Simulation summary

According to PET-MAD-S 1.6 (machine-learned potential), Hf$_{2}$N$_{2}$Te in Immm has an average volume per atom of 19.2 Å^3/atom.
According to GFN1-xTB (tight binding), SnSi$_{3}$ in Pmmn (-4.5% axial strain in the [010] direction) has an average volume per atom of 23.7 Å^3/atom.
According to GAM, CdZn$_{3}$ in R$\bar{3}$m (remark: doubtful: it relaxed to a cell whose proportions differ from the given one's by over 8%) has an average volume per atom of 18.0 Å^3/atom.
According to GGA-PBEsol, RhSrGe$_{3}$ in I4mm (under 7.5 GPa pressure) has an average volume per atom of 18.4 Å^3/atom.
According to HSE, Ru2CuPtO8 in Immm (-1.5% biaxial strain in the (100) plane) has an average volume per atom of 10.0 Å^3/atom.
In experiments on unstrained BiO2 (C2/c), the volume is 13.98 Å³/atom (diffraction). According to r²SCAN, bismuth dioxide in C2/c (+3% axial strain in the [001] direction) has an average volume per atom of 14.6 Å^3/atom.
According to GGA-PBEsol, InSn$_{3}$O in Pm$\bar{3}$m has an average volume per atom of 22.5 Å^3/atom.
According to HISS, GaLa$_{2}$MgN in P4/mmm has an average volume per atom of 22.7 Å^3/atom.